With r2SCAN+rVV10, we obtain for an unsupported 6-cation-layer (001) slab cleaved from ferroelectric o-HfO2 (Pca21) (c as the polar axis, biaxial strain of +3%, no adsorbates, positive and negative faces defined by the unrelaxed slab's polarization) (remark: not checked against measurements; the film left that phase as it relaxed, and what it became depends on the search; the k-mesh can miss a band edge) an ionisation energy (polarization's positive face) of 7.61 eV, an ionisation energy (polarization's negative face) of 7.61 eV, an electron affinity (polarization's positive face) of 3.46 eV, an electron affinity (polarization's negative face) of 3.47 eV and a computed band gap (counting any surface states) of 4.2 eV.
With HSE06 ΔSCF, we obtain for an O atom (bonded to 1 Si at 1.60 Å and 1 Zn at 1.91 Å with an angle of 124°; 3.2 Å from the defect's centre; 0.1 Å into the amorphous SiO2 from the interface) at an O vacancy with added 2 F (charge 0; 1.5 Å into the amorphous InGaZnO4 from the interface) in a stack of amorphous InGaZnO4 with an amorphous SiO2 overlayer (model #2) (remark: atoms' shifts narrowly missed their lab check; one small model of the interface; includes a wider rearrangement of the stack) a core-level O 1s binding-energy shift (relative to the same atom without the defect) of -0.68 eV.
With DFT (LDA), we obtain for wurtzite AlN co-doped with Zn (16.7% of cation sites) and Si (16.7% of cation sites) ((0001)-oriented film at 0% biaxial strain, single Al32Zn8Si8N48 special quasirandom structure) (remark: the same calculation in r2SCAN+rVV10 missed its lab check) an electromechanical coupling kt² of 4.9 %.
Calculations on an antiparallel bilayer of Bi2Se3 on InSe in AbbA CbAcB stacking (bottom-up stacking notation, uppercase anions, strained into a commensurate 1×1 cell) with rev-vdW-DF2 (remark: not checked against measurements; sensitive to the choice of valence shells) yield an energy relative to AbbA BaCbA stacking of -19.00 meV per unit cell and an interlayer spacing between the facing atomic planes of 2.788 Å.
With DFT-HSE06, we obtain for As on B's site next to interstitial H in cubic BAs (space group F-43m) (in its lowest form at each charge) (remark: not checked against measurements) a lowest principal value of the elastic dipole (positive if it expands the crystal) (charge +1, Fermi level at the valence band top) of 17.0 eV, a middle principal value of the elastic dipole (positive if it expands the crystal) (charge +1, Fermi level at the valence band top) of 17.0 eV and a highest principal value of the elastic dipole (positive if it expands the crystal) (charge +1, Fermi level at the valence band top) of 21.5 eV.
Calculations on the gas-phase reaction SrCp2 + NH3 → SrCp(NH2) + CpH with ωB97M(2)//PBE0-D3(BJ) (remark: not checked against measurements) yield a reaction enthalpy at 298 K of 160.6 kJ/mol.
With rev-vdW-DF2, we obtain for the reaction AlH(CH3)2* → Al(CH3)2* + H* on Al-terminated Al3Ti(110) (remark: this method puts whole depositions too far uphill) a reaction energy (each species adsorbed separately) of 0.01 eV.
Calculations on CH2NH2* → CH2* + NH2* on Cu(111) with RPBE//rev-vdW-DF2 yield an activation barrier from the adsorbed reactant of 1.49 eV.
Calculations on the asymmetric 33.6° grain boundary (-2 -13 5)/(-3 -3 2) (Σ33) in bcc W with DFT-r2SCAN (remark: not checked against measurements) yield a grain boundary energy of 2.71 J/m².
With rev-vdW-DF2, we obtain for the band of the Si-I stretch of I bonded to Si (mixed with the skeletal bend at SiH2 bonded to I and O; one mode per cell) at the reacting site after the step O-H* + SiH2I2 → O-SiH2I* + HI on alpha-cristobalite SiO2 (101) surface carrying 4.9 × 10¹⁴ single silanols/cm² (in-plane cell area of 1.6 nm²) (remark: such values missed their lab check in r2SCAN+rVV10; the product may have lower forms; less sure, as it couples to atoms that were held) a harmonic wavenumber of 340 cm-1.
In the lab, Al3CaPd2 (P6/mmm) shows a = 9.363, c = 4.24 Å (hexagonal YNi2Al3 type, single crystal, 300 K, single-crystal X-ray diffraction). With DFT-r2SCAN, we obtain for Al3CaPd2 (space group P6/mmm, hexagonal) a lattice constant a of 9.362 Å and a lattice constant c of 4.237 Å.
Calculations on isolated Ga atom on substrate-free single-layer h-BN with a 21.8° misorientation tilt boundary of pentagons and heptagons having homonuclear B-B bonds with HSE06+rVV10 on r2SCAN+rVV10 geometries (remark: not checked against measurements) yield a barrier to pass through the sheet from where it lands (from above) of 4.72 eV and a barrier to pass through the sheet from where it lands (from below) of 4.45 eV.